Q: What does DFT-r2SCAN give for hexagonal Sc4Nd3CaTe8 [P6_3mc, No. 186] (remark: 4f moments left out)?
A: The magnetization M is 0.00 μB per atom.

Q: What does DFT-r2SCAN give for hexagonal TiZr2B6 [P6/mmm, No. 191]?
A: The r2SCAN square-wire resistivity ρ (w = 8 nm, T = 300 K, any SOC correction included) is 26.9 μΩ-cm, the electron Drude lifetime τD at room temperature from r2SCAN, with spin–orbit correction if any is 46.6 fs, the phonon contribution to the resistivity at 77 K from Ziman's formula with the r2SCAN functional and any spin-orbit coupling (SOC) correction is 0.26 μΩ-cm, the r2SCAN plasma energy including any spin-orbit correction is 4.04 eV, the d ln ρe-ph/dT at room temperature (r2SCAN, SOC-corrected where applicable) is 0.533 % per K and the ratio of worst-direction to best-direction resistivity in r2SCAN, after any SOC correction is 1.44.

Task: estimate the DFT-r2SCAN result for rhombohedral Al2Be7SiB2O15 [R3m, No. 160].
Answer: magnetization M 0.00 μB per atom

Task: estimate the DFT-r2SCAN result for a tetragonal BeSiS3(100) slab [P4_2/mcm, No. 132].
Answer: E_vac − E_VBM 6.48 eV

Q: What does AMSET without the carriers' screening of phonons (r2SCAN's bands fitted to HSE06's, with spin-orbit coupling) give for triclinic KSb2Se4 [P-1, No. 2]?
A: The Fröhlich scattering fraction for electrons in the impurity-free crystal at room temperature is 93 %, the best-to-worst-axis S²σ ratio at room temperature from AMSET, at the electron concentration that maximizes the best-axis S²σ is 4.0, the maximum n-type power factor along the best axis at room temperature (AMSET) is 12.8 μW/(cm K²), the n-type electrical conductivity from AMSET at a carrier density of 10¹⁹ cm⁻³ and T = 300 K is 30 S/cm and the μn from AMSET at room temperature and 10¹⁹ electrons/cm³ is 19 cm² V⁻¹ s⁻¹.

Q: What does r2SCAN+rVV10 give for orthorhombic Zn2HgSbI3 [Pmm2, No. 25]?
A: The lightest principal electron mass is 0.14 m₀, the m*e along the heaviest axis is 0.31 m₀, the electron effective mass for density of states calculations is 0.21 m₀, the interband spacing to the next-higher band at the electron band edge is 1.22 eV, the minimum CB to CB+1 separation ΔE_min around the CBM is 1.04 eV and the absolute CBM offset between spin channels is 0.00 eV.

Q: What does DFT-r2SCAN give for an orthorhombic Zn3Y(101) slab [Pnma, No. 62]?
A: The surface energy is 1.34 J m⁻².

Q: What does DFT-r2SCAN give for rhombohedral AlTi2B2N2 [R-3m, No. 166] (spin-orbit: if heavy)?
A: The r2SCAN square-wire resistivity ρ (w = 8 nm, T = 300 K, any SOC correction included) is 22.2 μΩ-cm.

Q: What does phonons alone in PBEsol, at 300 K give for hexagonal Sn3Th5B [P6_3/mcm, No. 193]?
A: The electron mean free path λ (300 K) is 2.5 nm.

Q: What does r2SCAN+rVV10 give for Po2Te3 [C2/m]?
A: The atomic volume is 34.0 Å3/atom.

Q: What does DFT-r2SCAN give for a monoclinic Hf3RbCs2Ge3SbO16(110) slab [Cc, No. 9] (remark: may be polar)?
A: The surface energy is 0.84 J m⁻².

Q: What does r2SCAN+U give for monoclinic RuFeCs4O6 [C2, No. 5]?
A: The ΔEf is -1.57 eV per atom.

Q: What does DFT-r2SCAN give for orthorhombic AlMoP [Fdd2, No. 43]?
A: The ΔEf is -0.41 eV per atom.

Q: What does MPB, on r2SCAN with the gap of HSE06 give for trigonal zirconium disulphide (ZrS2) [P-3m1, No. 164] (gap: HSE06) (remark: the shortest wavelength that was tried)?
A: The minimum wavelength for anomalous GVD in a waveguide is 1000 nm.

Task: estimate the r2SCAN+rVV10 result for orthorhombic Cd3Cs2Te4 [Ibam, No. 72].
Answer: atomic volume 37.9 Å3/atom
Measurements on it find a volume of 37.08 Å³/atom (diffraction).

Q: What does r2SCAN+rVV10 give for a rhombohedral ZnGe2Se(0001) slab [R3m, No. 160] (remark: may be polar)?
A: The surface energy is 0.89 J m⁻².

Q: What does r2SCAN+rVV10 with the gap of HSE06, with independent particles give for orthorhombic Al6Ga3Sb5As4 [Imm2, No. 44]?
A: The maximum principal long-wavelength index of refraction is 3.22 and the WDD single-effective-oscillator energy Eo is 4.0 eV.

Task: estimate the SCAN result for trigonal SnAu3Sc3Ge2 [P3m1, No. 156].
Answer: mass per unit volume 8.91 g cm⁻³

Task: estimate the DFT-r2SCAN result for an orthorhombic RhCoFe2(111) slab [Pmma, No. 51].
Answer: surface energy 2.47 J m⁻²

Task: estimate the DFT-HSE06 result for rhombohedral Rh2CuAgO4 [R-3m, No. 166].
Answer: HSE06 frequency of the strongest IR mode 570 cm^-1, integrated molar absorption coefficient of the strongest IR line at the HSE06 level 2530 km/mol per formula unit, ΣI_IR/V (all modes, HSE06) 33.75 km/mol per Å³, HSE06 intensity of the strongest IR band as a share of the total IR intensity 77 % and frequency of the highest optical mode at Γ calculated with the HSE06 hybrid functional, neglecting LO–TO splitting 719 cm^-1

Q: What does DFT-r2SCAN give for a hexagonal CdNbZr2B4(0001) slab [P-6m2, No. 187]?
A: The surface energy is 1.39 J m⁻².

Task: estimate the DFT-r2SCAN result for LiBO2 [P21].
Answer: atomic volume 9.4 Å3/atom
Experiment gives LiBO2 (P21/c) a volume of 9.26 Å³/atom (diffraction).

Task: estimate the DFT-r2SCAN result for triclinic Ti3Tb4O12 [P-1, No. 2].
Answer: modulus of rigidity (G) 85 GPa and E 221 GPa

Task: estimate the DFT-r2SCAN result for a (100)-oriented surface of tetragonal phosphoryl nitride (PON) [P4_1, No. 76].
Answer: surface energy 1.37 J m⁻²